Computed values

Ni$_{3}$Mg$_{2}$P(10$\bar{1}$0) surface (P6$_{3}$/mmc), 4.2 Å film; r2SCAN meta-GGA; mean nearest-neighbour (NN) spacing 2.397 Å; distance between the top and bottom atomic planes of the slab 2.933 Å; minimum nearest-neighbour distance 2.273 Å
ZnV2O6 (C2), Mg substituting for Zn, 1 in 4; HSE06 hybrid DFT (remark: doubtful: this method may have relaxed the cell to another structure than the given one); theoretical maximum bandgap in the neighbourhood of the Fermi energy 4.052 eV; theoretical E$_{LUMO}$ − E$_{HOMO}$ 4.052 eV; vs lab value: undoped ZnV2O6 (C2/m): band gap = 2.09 eV (powder, diffuse reflectance)
B-Ta2O5 (C2/c), Ir substituting for Ta, 1 in 8; DFT-LDA (remark: doubtful: it includes the strain energy of another functional's geometry); energy of substitution 8.83 eV
PdRb$_{2}$H$_{6}$ (Fm$\bar{3}$m), neutral vacant H site, 36-atom cell, from the pure elements; DFT (PBEsol); defect formation enthalpy ΔH$_{f}$ 1.10 eV
SnSTe (C2), neutral Sn-on-Te antisite (site 2 of 2), 24-atom cell; r2SCAN meta-GGA; average displacement of first-nearest-neighbor atoms away from the defect site -0.035 Å; largest displacement of a host atom 0.697 Å
ordered Hg$_{0.5}$Zn$_{0.5}$S(010) surface (Pmn2$_{1}$), 8.0 Å film; HSE06 hybrid DFT; surface energy 0.23 J m⁻²
PdCoGe$_{2}$Si$_{2}$ (R3m), Sn substituting for Si (4-fold site), 1 in 8; r2SCAN+SOC; density of electronic states g(E) within roughly 0.4 eV on either side of the Fermi level 0.290 states/eV per atom
tetragonal lead titanium oxide (P4mm), Ag substituting for Ti, 1 in 8; HSE06 hybrid DFT (remark: doubtful: it includes the strain energy of another functional's geometry); energy of substitution 12.77 eV
Ga$_{4}$Zn$_{3}$Ca$_{2}$Si (C222), Hg substituting for Ga (site 2 of 3), 1 in 12; r2SCAN+SOC (remark: doubtful: it includes the strain energy of another functional's geometry); energy of substitution 0.26 eV
SnInPd$_{4}$Ca$_{2}$, thin film exposing the (10$\bar{1}$0) face, about 8 Å thick, with Eu for the outermost Ca; r2SCAN meta-GGA; density of electronic states g(E) within roughly 0.2 eV on either side of the Fermi level 0.681 states/eV per atom; DOS spin polarization near E$_{F}$ 33.17 %; highest spin magnetic moment among all atomic sites 6.941 μB
Mn3Al10 (P63/mmc), As substituting for Al (12-fold site), 1 in 20; r2SCAN meta-GGA (remark: doubtful); energy of substitution 0.64 eV
NiPdP(100) surface (P4/nmm), 14.3 Å film; r2SCAN meta-GGA; surface energy 0.89 J m⁻²